At the PBE+U level, Gd2Sm7Co6 (R-3) shows a V/N of 23.3 A^3/atom.
Experimentally, Cu3AsS4 (Pmn21) has a volume of 18.46 Å³/atom (diffraction). According to PET-OMat-S (machine-learned potential), enargite Cu3AsS4 has a V/N of 18.6 A^3/atom.
According to DFT (PBE), a 2D sheet of SnZrS2Te2 (+0.75% biaxial strain in its plane) has a mean nearest-neighbor separation of 2.687 Å, a distance between the outermost atomic planes of 3.299 Å, a minimum first-shell distance around S of 2.500 Å and a d_max from S to its first coordination shell of 2.819 Å.
According to RPBE, ZrHfO4 (P-4m2) (+2% biaxial strain in the (001) plane, other dimensions held) has an elastic strain energy of 14.32 meV/atom and a mean biaxial stress (tension positive) of 9.814 GPa.